DFT results

* Cd3Zn3Se2Te4 (P3m1), +1% uniaxial strain along [1-100]: Stillinger-Weber (force field) average volume per atom 29.0 Å^3/atom
* Ga<sub>2</sub>PAs (P3m1, no. 156): LDA average volume per atom 21.2 Å^3/atom
* antifluorite Mg<sub>2</sub>Ge, at 1 GPa: r2SCAN+rVV10 average volume per atom 20.9 Å^3/atom
* Se (P3121): LDA average volume per atom 23.1 Å^3/atom; vs measured: volume = 26.10 Å³/atom (diffraction)